Computed values

compound & symmetry & system & method & remark & result & lab value \\
\hline
Cd4S3Se & Pm & - & GGA-PBEsol & doubtful & static ε$_{r}$ 10.1 & - \\
As2 Fe1 Rb1 Zr1 & I$\bar{4}$m2 & ferromagnetic (101) sheets with alternating magnetization & DFT-LDA & - & DOS near E$_{F}$ (about ±0.4 eV) 0.692 states/eV per atom; maximum site-projected spin moment 2.465 μ_B & - \\
Al1 In1 O3 & R$\bar{3}$c & in the YAlO$_{3}$ lattice & MACE-MPA-0 (machine-learned potential) & without LO-TO splitting & highest Γ-point phonon frequency 649 1/cm & - \\
wurtzite CdS & P63mc & - & GGA-PBEsol & - & V/N 24.6 Å^3/atom & volume = 25.12 Å³/atom (diffraction) \\
Fe3Mn6GeSi2 & P-3m1 & -1.5% biaxial strain in the (0001) plane & GGA-PBEsol & - & DOS near E$_{F}$ (about ±0.4 eV) 0.966 states/eV per atom; spin polarisation of the electronic states near the Fermi level 9.83 %; maximum site-projected spin moment 2.001 μ_B; average in-plane stress (tensile positive) -8.866 GPa & - \\
N3 Ta1 Ti1 W1 & Cm & under uniaxial strain of +1% in the [010] direction & GGA-PBE & - & V/N 10.3 Å^3/atom & - \\
Cr1 Mo2 N6 Ti3 & P$\bar{6}$ & - & r²SCAN & - & total magnetic moment per atom 0.08 Bohr magnetons per atom & - \\
Cr1 Li8 O6 & R$\bar{3}$ & - & GGA-PBEsol & doubtful & DOS near E$_{F}$ (about ±0.4 eV) 0.237 states/eV per atom; spin polarisation of the electronic states near the Fermi level 100 % & - \\
hexagonal YPdAl & P$\bar{6}$2m & -3% equibiaxial strain in (11$\bar{2}$0) & PET-OMAD-S (machine-learned potential) & - & V/N 18.9 Å^3/atom & - \\
Cd2 Hg2 S3 Se1 & R3m & - & MACE-MPA-0 (machine-learned potential) & - & formation energy from the elements -0.39 eV per atom & - \\
Hf1 Ru4 Si4 Ti1 & P4/mmm & - & PET-OMat-S (machine-learned potential) & without LO-TO splitting & highest Γ-point phonon frequency 509 1/cm & - \\
CaWO4 & I41/amd & - & r²SCAN & - & VRH shear modulus G 29.46 GPa; Hill Young's modulus E$_{H}$ 78.81 GPa; C11 156.7 GPa; C12 35.08 GPa; C13 47.42 GPa & CaWO4 (I41/a): Young's modulus = 96 GPa; CaWO4 (tetragonal, I41/a): shear modulus = 37.18 GPa (295 K, Hill average of single-crystal elastic constants) \\